Calculated properties

1. TiZr₂HfO₈ (Pm, No. 6): DFT (PBEsol) cell parameter a 6.345 angstrom, unit cell dimension b 3.945 angstrom, unit-cell parameter c 9.463 angstrom, D_calc 3.763 g/cc, mean nearest-neighbour distance 1.933 angstrom, cell angle beta (conventional cell) 90.06 °
2. Zr₂PbBaO₆ (Pmm2, No. 25): TPSS (remark: doubtful: it includes the strain energy of another functional's geometry) formation energy from the elements -2.9 eV/atom
3. ordered CdSe₀.₂Te₀.₈ (R3m, No. 160): bond-order (force field) (remark: without LO-TO splitting) highest Γ-point phonon frequency 208 1/cm
4. GeSi₂O₆ (C2, No. 5), -3% strain applied along the [100] axis: DFT (PBEsol) calculated energy band gap 4.4 eV
5. CdGeS₂ (I4/mcm, No. 140): DFT-LDA electronic density of states at the Fermi level N(EF) 0.348 states/eV per atom
6. GaEu₃O (Pm3̄m, No. 221): DFT (PBE) modulus of rigidity (Hill average) 26.82 GPa, isotropic Young's modulus in the Voigt–Reuss–Hill (VRH) scheme 68.29 GPa, single-crystal elastic constant C11 82.83 GPa, single-crystal elastic constant C12 33.79 GPa, single-crystal elastic constant C44 28.48 GPa, maximum local spin moment 6.593 μB
7. m-zirconium oxide: DFT-LDA (remark: doubtful) mean nearest-neighbour distance 2.059 angstrom, shortest Zr–X distance (X in the first shell) 2.028 angstrom
8. InNa3Se2 (Pmmm): MACE-MPA-0 (machine-learned potential) (remark: without LO-TO splitting) highest Γ-point phonon frequency 260 1/cm
9. SrTiO3 (R3m), +2.25% biaxial strain in the (11-20) plane: DFT (PBE) (remark: doubtful: the cells may differ in a second way, such as a distortion that only some of them made, so their differences needn't come from the stated change) static dielectric constant κ 69; vs measured: unstrained SrTiO3 (cubic perovskite, Pm-3m): static permittivity = 345 (single crystal, THz time-domain spectroscopy)
10. ordered Hf₀.₇₅Zr₀.₂₅Se₂ (C2/m, No. 12), under biaxial strain of +1% in the (100) plane: r2SCAN+D3(BJ) cell parameter a 12.33 angstrom, unit cell dimension b 7.586 angstrom, unit-cell parameter c 6.565 angstrom, D_calc 6.807 g/cc, mean nearest-neighbour distance 2.672 angstrom, shortest Hf–X distance (X in the first shell) 2.670 angstrom
11. Ga₃In₂PSb₄ (R3m, No. 160), under biaxial strain of -2% in the (101̄0) plane: PET-MAD-S 1.6 (machine-learned potential) E(ε) − E(0) 7.232 meV atom⁻¹, direction-averaged in-plane stress σip (positive for tension) -1.985 GPa
12. zinc tin phosphide (P4̄m2, No. 115): DFT-LDA volume 22 Å³ per atom
13. Zn₃Cs₂N₂Se (P6/mmm, No. 191), at the lattice parameters of Cs₂Zn₃N₂S: DFT (PBE) mean nearest-neighbour distance 2.484 angstrom, average of the 6 shortest interatomic distances from the Se site 3.632 angstrom
14. V₃TiO₆ (R3, No. 146): PET-OMat-S (machine-learned potential) (remark: without LO-TO splitting) highest Γ-point phonon frequency 617 1/cm
15. MoNbS2Se2 (P3m1): PET-OMAD-S (machine-learned potential) (remark: doubtful: it includes the strain energy of another functional's geometry) formation energy from the elements -0.9 eV/atom
16. Ni₂PtTeO₆ (R3, No. 146), -2.4% strain applied along the [112̄0] axis: DFT (PBE) average strain perpendicular to the loading direction 1.005 %